Simulation summary

Within r²SCAN+SOC, HfZr2TiN2 [Amm2] is found to have a volume of 15 A^3/atom.
NiAs-type SnCu was studied in r2SCAN meta-GGA (remark: without LO-TO splitting), where its highest-frequency Γ mode without LO–TO splitting equals 230 cm^-1.
Within DFT-LDA, Mg3ZnO4 [Cmmm, #65] (+2% biaxial strain in the (001) plane) is found to have a volume of 9 A^3/atom.
Within v2-sregTM, SrCaLa4In2N2 [I4/mmm, #139] is found to have a density of states within about 0.4 eV of the Fermi energy of 0.553 states/eV per atom.
LiAgTe [F-43m, #216] was studied in HSE06 hybrid DFT, where its volume equals 24 A^3/atom.
La2Au4ZnGaIn2 [C222, #21] was studied in PBEsol+D3(BJ), where its density of states within about 0.2 eV of the Fermi energy equals 0.563 states/eV per atom.
InAlP2 [P-4m2, #115] (+3% biaxial strain in the (100) plane) was studied in r2SCAN meta-GGA, where its lowest zone-center optical phonon frequency (negative if imaginary) equals 65.53 cm^-1, its average high-frequency dielectric constant equals 8.610 and its n_avg (long-wavelength limit, mean over directions) equals 2.934. As measured, InAlP2 (alloy, F-43m) has a refractive index of 2.9251 (film, at 1735.21 nm, spectroscopic ellipsometry at 1.735 µm).
Within HSEsol, VSb2 [I4/mcm, #140] is found to have a lowest zone-center optical phonon frequency (negative if imaginary) of 121.4 cm^-1.
Within r2SCAN meta-GGA, FeAuF6 [R-3] (on the lattice of RuAuF6) is found to have a lowest zone-center optical phonon frequency (negative if imaginary) of 94.23 cm^-1.
Within PET-OMat-S (machine-learned potential), delta-AuSn (+1% uniaxial strain along [11-20], other dimensions held) is found to have a strain-induced change in total energy of 0.616 meV/atom and a uniaxial stress (tension positive) of 0.812 GPa.
Within PBEsol+D3(BJ), Ba2MgS2I2 [I4/mmm, #139] is found to have a calculated energy gap of 2.2 eV.
beta-TaNO [P21/c, #14] (+1.6% biaxial strain in the (010) plane, other dimensions held) was studied in r2SCAN meta-GGA, where its lowest zone-center optical phonon frequency (negative if imaginary) equals 122.2 cm^-1, its average high-frequency dielectric constant equals 7.864 and its n_avg (long-wavelength limit, mean over directions) equals 2.804.
Hf2Sn3S10 [P-3m1] was studied in r²SCAN+D3(BJ), where its lattice parameter a equals 3.647 angstrom, its c equals 29.62 angstrom, its density equals 5.031 g cm⁻³ and its mean nearest-neighbor separation equals 2.557 angstrom.
Within DFT (PBEsol), BaMgGa3 [I-4m2, #119] is found to have a stiffness matrix element C33 of 77.85 GPa, a stiffness matrix element C44 of 45.53 GPa, an isotropic Poisson ratio (VRH) of 0.218, an aggregate compressional wave velocity VP of 4.139 km s⁻¹, an aggregate shear-wave velocity VS of 2.486 km s⁻¹ and a Debye characteristic temperature from elastic data of 287.8 K.
Within r2SCAN meta-GGA, TiPdRhGa [I-4m2, #119] is found to have a density of states within about 0.2 eV of the Fermi energy of 0.362 states/eV per atom, a ⟨vF⟩ of 2.533 10⁵ m/s, a direction-averaged Drude plasma frequency of 2.018 eV, a basal-plane Drude plasma energy ħω_p of 1.560 eV, an ωp ∥ c of 2.712 eV and a direction-averaged resistivity scaling figure of merit (ρ0λ) of 43.31 10⁻¹⁶ Ω m².
TaWGe [P4/nmm] was studied in HSE06 hybrid DFT, where its calculated energy gap equals 0.0 eV.